DFT results

rhombohedral LaN<sub>3</sub>O<sub>6</sub> (R3m), (0001)-plane biaxial strain: -3.6%; r²SCAN+rVV10; calculated band gap: 2.68 eV
cubic Fe<sub>3</sub>CuZn<sub>4</sub> (Im-3m); PBE (remark: not the ground state); calculated band gap: 0.00 eV
trigonal titanium(IV) oxide (P3<sub>2</sub>21), (0001)-plane biaxial strain: -1.5%; PBEsol0; calculated band gap: 5.81 eV [experiment: unstrained TiO2 (phase not stated): band gap = 3.2 eV (pure)]
cubic ordered Al<sub>0.75</sub>Ga<sub>0.25</sub>N (Pm-3m); HSE06@PBE; calculated band gap: 3.17 eV [experiment: Al0.75Ga0.25N (alloy, P63mc): band gap = 5.2 eV (film, doped, 295 K, photoluminescence)]
cubic strontium titanium trioxide (Pm-3m); GW (G0W0@LDA); calculated band gap: 3.39 eV [experiment: band gap = 3.2 eV (298 K)]
rhombohedral ordered Ga<sub>0.6</sub>Al<sub>0.4</sub>As (R3m); PBE0; calculated band gap: 2.01 eV [experiment: Ga0.6Al0.4As (alloy, F-43m): band gap = 1.92 eV (film, 296 K, band-edge photoluminescence peak energy, composition by AES)]
tetragonal K<sub>2</sub>TaNbO<sub>6</sub> (P4/mmm), uniaxial [100] strain of +3%; HSE06; calculated band gap: 2.88 eV [experiment: unstrained KTa0.5Nb0.5O3 (alloy): band gap = 3.6 eV]
EuO (Fm-3m), +1% uniaxial strain along [111]; PBE; calculated band gap: 0.00 eV [experiment: unstrained EuO (Fm-3m): band gap = 1.12 eV]